Crystal	Space group	Case	Functional	Remark	Result	expt.
PdCoOTe	R3m	-	DFT-r2SCAN	-	electronic density of states near the Fermi level (within about 0.2 eV) 0.482 states/eV per atom; avg. Fermi velocity v_F 4.582 10⁵ m/s; electron spin polarization in an energy window around E_F -35.63 %; highest spin moment of any atom 2.358 μ_B	-
spinel GeFe2O4	-	ε_biax = -1.2% in the (110) plane	DFT-PBEsol	-	net spin moment 1.14 μB/atom	-
silver cobalt oxide (AgCoO2)	P4/mmm, #123	-	DFT-PBEsol	not the ground state	electronic density of states near the Fermi level (within about 0.2 eV) 1.013 states/eV per atom; avg. Fermi velocity v_F 2.199 10⁵ m/s; electron spin polarization in an energy window around E_F -68.13 %; highest spin moment of any atom 2.562 μ_B	-
vacancy-ordered double perovskite cesium hafnium chloride	-	-	DFT-r2SCAN	-	theoretical E_g 4.62 eV	optical gap = 5.6 eV (powder, photoluminescence excitation maximum of the intrinsic 375 nm emission)
Al8As7P	Pmm2	-	DFT-PBE	doubtful	electron effective mass 0.39 m_e	-
Bi4Te3Se3	-	two-dimensional structure, in-plane ε_xx = ε_yy = +2.25%	WC	-	theoretical direct gap E_g,dir 1.038 eV	-
PbO	-	sheet	HSE03	-	ionization potential 5.14 eV	-
EuIn2Al2	Imm2, #44	-	LAK	-	net spin moment 1.41 μB/atom	-
SnSi7	Pmm2, #25	fixed GeSi7 cell	DFT-r2SCAN	-	bulk modulus B_0 112 GPa	-
MoReSe4	-	two-dimensional structure, in-plane ε_xx = ε_yy = -1%	DFT-PBEsol	-	theoretical E_g 0.00 eV	-
Mg3Ni2O6	R-3c, #167	-	DFT-r2SCAN	-	highest spin moment of any atom 1.620 μ_B	-
Mg2CeCu9	P6_3/mmc, #194	ε_biax = -3% in the (11-20) plane	DFT (LDA)	-	a-axis length 4.830 Å; c-axis length 15.26 Å; ρ 7.960 g/cm³; ⟨d_NN⟩ 2.444 Å; shortest Ce–X distance (X in the first shell) 2.754 Å; longest Ce bond length in the first coordination shell 3.332 Å	unstrained Mg2CeCu9 (hexagonal, ordered CeNi3-derived, P63/mmc): a = 5.05, c = 16.29 Å (300 K, powder x-ray diffraction)
Co3Ni2	C2/m, #12	-	r2SCAN+rVV10	-	electronic density of states near the Fermi level (within about 0.2 eV) 0.759 states/eV per atom; electron spin polarization in an energy window around E_F -64.54 %; highest spin moment of any atom 1.899 μ_B	-
WHfS3Se	-	two-dimensional structure, fixed WMoS3Se cell	DFT-PBE	doubtful	work function 5.85 eV	-
Ba2PSbO6	Fm-3m, #225	-	MACE-MPA-0 (machine-learned potential)	without LO-TO splitting	maximum zone-center phonon frequency (no LO-TO splitting) 648 cm^-1	-
Ag2Cu2Al	R3m, #160	uniaxially strained by +2.4% along [0001]	DFT-PBEsol	-	a-axis length 2.766 Å; c-axis length 32.82 Å; ρ 8.469 g/cm³; ⟨d_NN⟩ 2.618 Å; shortest Al–X distance (X in the first shell) 2.565 Å; longest Al bond length in the first coordination shell 2.809 Å	-
Cd2STe	P3m1, #156	ε_biax = -0.75% in the (0001) plane	Stillinger-Weber (force field)	-	ΔE vs. the undeformed cell 0.959 meV atom⁻¹; mean in-plane stress σ_∥ (positive = tensile) -0.704 GPa	-
CdZnH2F2	Cmmm	-	PBE+D2	doubtful: it includes the strain energy of another functional's geometry	formation energy from the elements -0.93 eV/atom	-
Li2CuS2	P-4m2, #115	P-4m2-ordered, unlike-pair fraction 100%	DFT-PBE	-	electronic density of states near the Fermi level (within about 0.4 eV) 0.605 states/eV per atom; total energy with respect to the P-4m2 configuration with 67% unlike-atom pairs 46.49 meV atom⁻¹	-
SbNbSe4	Cmmm	on the lattice of SbNbS4	DFT-r2SCAN	-	electronic density of states near the Fermi level (within about 0.2 eV) 0.420 states/eV per atom	-
w-BN	P63mc	-	DFT-PBE	-	θ_D from elastic constants 1890 K	Debye temperature = 1460 K (w-BN (wurtzite))
HgCd5Te6	Cm, #8	-	DFT-r2SCAN	-	ρ 5.990 g/cm³; ⟨d_NN⟩ 2.840 Å; a-axis length 8.036 Å; lattice parameter b 13.92 Å; c-axis length 8.037 Å; lattice angle β of the conventional cell 109.5 °	-
InSn5	F222, #22	ε_biax = +2% in the (001) plane	PET-OMat-S (machine-learned potential)	-	ΔE vs. the undeformed cell 4.684 meV atom⁻¹; mean in-plane stress σ_∥ (positive = tensile) 1.296 GPa	-
Ge5Si3	Cm, #8	ε_biax = +2% in the (001) plane	PET-MAD-S 1.6 (machine-learned potential)	-	cell volume per atom 22.3 Å³ per atom	-